Calculated properties

SnTe (space group Pnma) / r²SCAN+rVV10 / modulus of rigidity (G): 16 GPa / E: 39 GPa [measured: SnTe (Fm-3m): shear modulus = 19.7 GPa (ultrasonic pulse echo), Young's modulus = 51.2 GPa (ultrasonic pulse echo)]
KIrAs (space group P4/nmm) / rev-vdW-DF2 / ρ: 6.16 g cm⁻³ / decomposition energy (negative if stable): 21 meV/atom / N(EF): 0.57 per eV per atom
Cr3NbS8 (space group R-3m) / PBEsol+DMFT at 600 K with a fixed double counting / percentage of magnetic-ion-derived states at the poorer edge of the DMFT gap Eg, reported as 0 if Eg is zero or set by a wide band: 0.00 %
B2 ThTe / r²SCAN+rVV10 / bulk modulus B: 91 GPa [measured: bulk modulus = 102 GPa (high-pressure X-ray diffraction)]